DFT results

C₁₂H₃₀I₄N₂ (space group C2/m, no. 12), at p = 1.5 GPa | HLE17 | calculated band gap 2.07 eV
2H-TaSe2 (space group P63/mmc), -3% uniaxial strain along [11-20], other dimensions held | HISS+SOC | calculated band gap 0.00 eV [observed: unstrained TaSe2 (2H, P63/mmc): band gap 0 eV (a metal, no gap)]
perovskite SrFeO₃, under biaxial strain of +2% in the (001) plane, other dimensions fixed | HSE06 | calculated band gap 0.00 eV [observed: SrFeO3 (Pm-3m): band gap 0.0 eV (film, ellipsometry)]
Cs2ScI5 (space group P4/mmm), +1.5% uniaxial strain along [001] | LAK | calculated band gap 2.19 eV
Ag4In3 (space group I4/mmm) | LDA | calculated band gap 0.00 eV
GaAl₃P₂Sb₂ (space group Cm, no. 8) | HSE06 | calculated band gap 1.06 eV
Sc₂AsSb (space group R3̄m, no. 166), ε_biax = +0.75% in the (101̄0) plane | PBEsol | calculated band gap 0.00 eV
Fe2P2O7 (space group P21/c) | PBEsol+U | calculated band gap 2.39 eV
SrCaIr₃Rh (space group R3̄m, no. 166) | HSE06 | calculated band gap 0.00 eV
NbSn₂Se₂S₄ (space group C2/m, no. 12), ε_biax = +1.5% in the (001) plane | TM | calculated band gap 0.00 eV
VCo₂Pb (space group Fm3̄m, no. 225) | PBEsol+DMFT | calculated band gap 0.00 eV
PdNO₂F₆ (space group Cmmm, no. 65) | LDA | calculated band gap 0.00 eV
LaMnTiGe2 (space group I-4m2) | LDA | calculated band gap 0.00 eV
Hf₂ZrSe₄Te₂ (space group P3̄m1, no. 164), ε_biax = +0.5% in the (0001) plane | r²SCAN+D3(BJ) | calculated band gap 0.00 eV
Pb₇SiC₄ (space group P3m1, no. 156), at p = 2 GPa | HSE06 | calculated band gap 0.00 eV
Mo₂Al₂C (space group P6₃/mmc, no. 194) | BEEF-vdW | calculated band gap 0.00 eV
AlTe₂ (space group P1̄, no. 2) | HSE06+D3 | calculated band gap 1.01 eV
Ba3SrSn2O6 (space group P-3m1) | PBEsol | calculated band gap 1.90 eV
CaNb2In4 (space group I4/mmm) | HISS | calculated band gap 0.00 eV
NaGaO₂ (space group P6₃/mmc, no. 194), lattice fixed to that of CuGaO₂ | PBEsol+SOC | calculated band gap 1.77 eV
LaMn₂GeSi (space group I4mm, no. 107) | PBEsol | calculated band gap 0.00 eV
Sn4TiSSe9 (space group P3m1) | r²SCAN+rVV10 | calculated band gap 0.49 eV
Rh₃VAs₄ (space group Pm, no. 6) | r²SCAN+SOC | calculated band gap 0.00 eV
Mg₆Pd₂AlGa (space group Pmm2, no. 25) | LDA | calculated band gap 0.00 eV